DFT results

| Formula | Space group | System | Theory | Remark | Result | observed |
|---|---|---|---|---|---|---|
| arsenopyrite-type RuSbS | - | (001) face, 5.7 Å thick | hybrid DFT (HSE06) | - | electron work function 4.82 eV | - |
| orthorhombic In2GaNAs2 | Imm2, No. 44 | (100) face, 3.8 Å thick | PBE+D4 | - | theoretical smallest valence-to-conduction band gap at the same k-point 1.665 eV | - |
| dhcp aluminium | - | (0001) face, 16.6 Å thick | DFT (LDA) | doubtful: it includes the strain energy of another functional's geometry | E_surf 0.99 J m⁻² | Al (Fm-3m): mean surface energy 1.08 J/m² (solid at melting point) |
| ZrCoH3 | Cmcm | - | DFT (PBEsol) | - | net magnetization 0.07 μ_B/atom | - |
| tetragonal RuIrO4 | P-42_1m, No. 113 | neutral V(Ir) center, 24-atom cell, μ_i = μ_i(pure element) | DFT (PBEsol) | - | defect formation energy 2.68 eV | - |
| cubic elemental silicon (Si) | Ia-3, No. 206 | - | DFT (PBE) | - | volume 18.5 Å3/atom | volume 18.26 Å³/atom (diffraction) |
| monoclinic Tl2Al2P2SbAs | Pm, No. 6 | - | PBEsol+D3(BJ) | - | density of states within about 0.4 eV of the Fermi energy 0.135 states/eV per atom | - |
| monoclinic W3S4Se2 | Cm, No. 8 | - | PBE+D3(BJ) | - | theoretical smallest valence-to-conduction band gap at the same k-point 1.355 eV | - |
| cubic FePbGeTaO6 | F-43m, No. 216 | - | RPBE | - | theoretical bandgap 0.00 eV | - |
| orthorhombic VW3 | Cmmm, No. 65 | (010) face, 11.1 Å thick | PET-MAD-S 1.6 (machine-learned potential) | - | E_surf 3.42 J m⁻² | - |
| cubic NiPd3 | Pm-3m, No. 221 | - | DFT (PBE) | - | volume 14.4 Å3/atom | - |
| monoclinic LaYNb2O8 | C2, No. 5 | neutral Nb(i) center, 24-atom cell, μ_i = μ_i(pure element) | revPBE | doubtful: it includes the strain energy of another functional's geometry | defect formation energy 2.98 eV | - |
| hexagonal HfMoN2 | P-6m2, No. 187 | - | PET-OMat-S (machine-learned potential) | - | Hill-averaged shear modulus G_H 124.2 GPa; polycrystalline Young's modulus (Hill) 325.4 GPa; c11 437.9 GPa; c12 185.5 GPa; c13 208.8 GPa; c33 505.9 GPa | - |
| sphalerite (zinc monosulfide) | - | (110) face, 5.7 Å thick | WC | - | EA 3.60 eV | electron affinity 3.8 eV ((110) face, photoemission ionisation energy minus band gap) |
| monoclinic Ga5AlAs6 | Cm, No. 8 | (010) face, 6.1 Å thick | DFT (PBE) | - | theoretical smallest valence-to-conduction band gap at the same k-point 0.633 eV | - |
| rutile vanadium(IV) oxide | - | (100) face, 11.3 Å thick | DFT (PBEsol) | - | electron work function 5.73 eV | VO2 (P21/c): work function 4.81 eV |
| orthorhombic RbMgHBr2 | Pmmm, No. 47 | - | RPBE | - | theoretical largest E_g near the Fermi energy 4.284 eV; theoretical ε(lowest unoccupied) − ε(highest occupied) 4.284 eV | - |
| Ti2Ga | P63/mmc | - | DFT (PBE) | - | lattice parameter a 4.527 Å; unit-cell edge length c 5.468 Å | a = 4.51 Å (NiAs type) |
| hexagonal TiWSe4 | P-6m2, No. 187 | - | r2SCAN+rVV10 | - | density of states within about 0.4 eV of the Fermi energy 0.226 states/eV per atom | - |
| trigonal Na2LiGa3S3Se3 | P31m, No. 157 | (10-10) face, 5.6 Å thick | DFT (PBE) | doubtful: the cells may differ in a second way, such as a distortion that only some of them made, so their differences needn't come from the stated change | average nearest-neighbor distance ⟨d_NN⟩ 2.419 Å; separation of the film's two opposite outermost atomic planes 5.162 Å; minimum atomic pair distance r_min 2.201 Å | - |
| trigonal In6P3SbAs2 | P31m, No. 157 | - | DFT (PBEsol) | - | volume 27.7 Å3/atom | - |
| monoclinic SnGeSiN4 | Pm, No. 6 | neutral V(Sn) center (site 1 of 2), 28-atom cell, μ_i = μ_i(pure element) | DFT (PBEsol) | doubtful: it includes the strain energy of another functional's geometry | defect formation energy 7.44 eV | - |
| rhombohedral Ge3Si3N8 | R3, No. 146 | neutral V(N) center (next to 3 Ge), 28-atom cell, μ_i = μ_i(pure element) | PET-OMat-S (machine-learned potential) | - | defect formation energy 2.04 eV | - |
| ZrPtSi | F-43m | neutral Li interstitial, 24-atom cell, from the pure elements | DFT (r2SCAN) | doubtful: it includes the strain energy of another functional's geometry | defect formation energy 0.90 eV | - |
| rhombohedral PbSnSSe | R3m, No. 160 | (11-20) face, 6.4 Å thick | PET-OMAD-S (machine-learned potential) | - | E_surf 0.53 J m⁻² | - |
| trigonal CdHgZn6S8 | P3m1, No. 156 | neutral V(S) center (site 4 of 8), 48-atom cell, μ_i = μ_i(pure element) | PBE+D4 | doubtful: it includes the strain energy of another functional's geometry | defect formation energy 3.89 eV | - |
| rhombohedral LiCd | R-3m, No. 166 | (10-10) face, 4.3 Å thick | DFT (PBEsol) | - | E_surf 0.67 J m⁻² | - |
| monoclinic magnesium metasilicate (MgSiO3) | C2/m, No. 12 | (100) face, 20.7 Å thick | DFT (PBE) | - | E_vac − E_VBM 6.48 eV | - |
| monoclinic Na2Cu2TeO6 | C2/m, No. 12 | neutral V(Cu) center, 33-atom cell, μ_i = μ_i(pure element) | DFT (PBE) | - | defect formation energy 1.60 eV | - |
| tetragonal RhAl3 | P4/mmm, No. 123 | (110) face, 6.1 Å thick | DFT (PBE) | - | E_surf 1.46 J m⁻² | - |
| orthorhombic GeSiO4 | C222_1, No. 20 | (110) face, 15.0 Å thick | SCAN | - | E_vac − E_VBM 8.64 eV | - |
| tetrataenite (FeNi) | - | - | DFT (r2SCAN) | - | density of states within about 0.4 eV of the Fermi energy 0.558 states/eV per atom; DOS spin polarization near E_F -54.12 %; largest on-site spin moment 2.880 Bohr magnetons | Fe0.5Ni0.5 (alloy, Fm-3m): ordered moment 2.6 μB (for Fe, neutron diffraction and magnetometry) |